compound; symmetry; case; theory; remark; result; measured
intermetallic ErAuCu4; F-43m; Zn atom occupying a Cu lattice site, 25% Zn substitution; r²SCAN; -; "electronic DOS in a window of about ±0.4 eV centered on the Fermi energy 0.684 states/eV per atom; spin polarization near the Fermi level -43.05 %; total magnetization of the cell 2.95 μB; max. atomic spin moment ms 2.926 μB"; -
Zr5Sb3Se; P63/mcm; Bi atom occupying a Sb lattice site, 1 out of 12; r²SCAN; -; electronic DOS in a window of about ±0.4 eV centered on the Fermi energy 0.560 states/eV per atom; -
UGeTe; I4/mmm; neutral U monovacancy, 30-atom simulation cell; PBEsol; -; "electronic DOS in a window of about ±0.4 eV centered on the Fermi energy 1.882 states/eV per atom; spin polarization near the Fermi level 62.73 %; total magnetization of the cell 14 μB; max. atomic spin moment ms 1.569 μB"; -
intermetallic SrMg5Zn2; Immm; Cu atom occupying a Mg lattice site (10-fold site), 1 out of 15; r²SCAN; -; electronic DOS in a window of about ±0.4 eV centered on the Fermi energy 0.454 states/eV per atom; -
Nb5Cr; Cmmm; neutral Cr vacancy, 24-atom cell; r2SCAN+rVV10; -; electronic DOS in a window of about ±0.4 eV centered on the Fermi energy 1.172 states/eV per atom; -
PtSr2NSb; P4/mmm; -; BEEF-vdW; -; electronic DOS in a window of about ±0.4 eV centered on the Fermi energy 0.324 states/eV per atom; -
intermetallic Fe7Ga3; P-1; -; r²SCAN; doubtful: it relaxed to a cell whose proportions differ from the given one's by over 8%; "electronic DOS in a window of about ±0.4 eV centered on the Fermi energy 0.485 states/eV per atom; spin polarization near the Fermi level -33.56 %; max. atomic spin moment ms 2.697 μB"; -
niobium manganese germanide (Nb2Mn3Ge); R-3m; -; HSE06; doubtful: the cell isn't fully relaxed; "electronic DOS in a window of about ±0.4 eV centered on the Fermi energy 0.606 states/eV per atom; spin polarization near the Fermi level 5.93 %; polycrystalline shear modulus in the Voigt-Reuss-Hill approximation 83.43 GPa; Hill-averaged Young's modulus 207.8 GPa; C11 242.8 GPa; C12 74.77 GPa"; -
Al2CuIr2FeTi2; P-4m2; neutral Fe on the Al site, 32-atom simulation cell; PBEsol; -; "electronic DOS in a window of about ±0.4 eV centered on the Fermi energy 0.590 states/eV per atom; spin polarization near the Fermi level -0.84 %; total magnetization of the cell 3.591 μB; max. atomic spin moment ms 2.851 μB"; -
CoCu2Ba2O2S2; I4/mmm; -; vdW-DF2; -; "electronic DOS in a window of about ±0.4 eV centered on the Fermi energy 0.468 states/eV per atom; max. atomic spin moment ms 1.905 μB"; ordered moment = 4.45 μB (for Co, powder neutron diffraction)
intermetallic IrCo9; P-6m2; Ni atom occupying a Co lattice site (site 4 of 5), 2.78% Ni substitution; r²SCAN; -; "electronic DOS in a window of about ±0.4 eV centered on the Fermi energy 0.840 states/eV per atom; spin polarization near the Fermi level -58.38 %; total magnetization of the cell 65.2 μB; max. atomic spin moment ms 1.974 μB"; -
intermetallic Hf2ZrPd9; P4/mmm; neutral Zr on the Hf site, 24-atom simulation cell; HSE06; doubtful: the average over energy may be far from the value at the Fermi level itself, and can even change the other way; electronic DOS in a window of about ±0.4 eV centered on the Fermi energy 0.419 states/eV per atom; -
intermetallic MnAuZn6; P4/mmm; -; WC; -; "electronic DOS in a window of about ±0.4 eV centered on the Fermi energy 0.344 states/eV per atom; spin polarization near the Fermi level -20.63 %; max. atomic spin moment ms 2.931 μB"; -
magnesium lanthanum iridium germanide (MgLa2Ir3Ge4); P-4m2; In atom occupying a Mg lattice site, 1 out of 4; AM05; -; electronic DOS in a window of about ±0.4 eV centered on the Fermi energy 0.594 states/eV per atom; -
disilicon carbide; Cm; -; GFN1-xTB (tight binding); -; electronic DOS in a window of about ±0.4 eV centered on the Fermi energy 0.172 states/eV per atom; -
scandium sulfide (ScS3); P21/m; -; OFR2; doubtful; electronic DOS in a window of about ±0.4 eV centered on the Fermi energy 0.181 states/eV per atom; -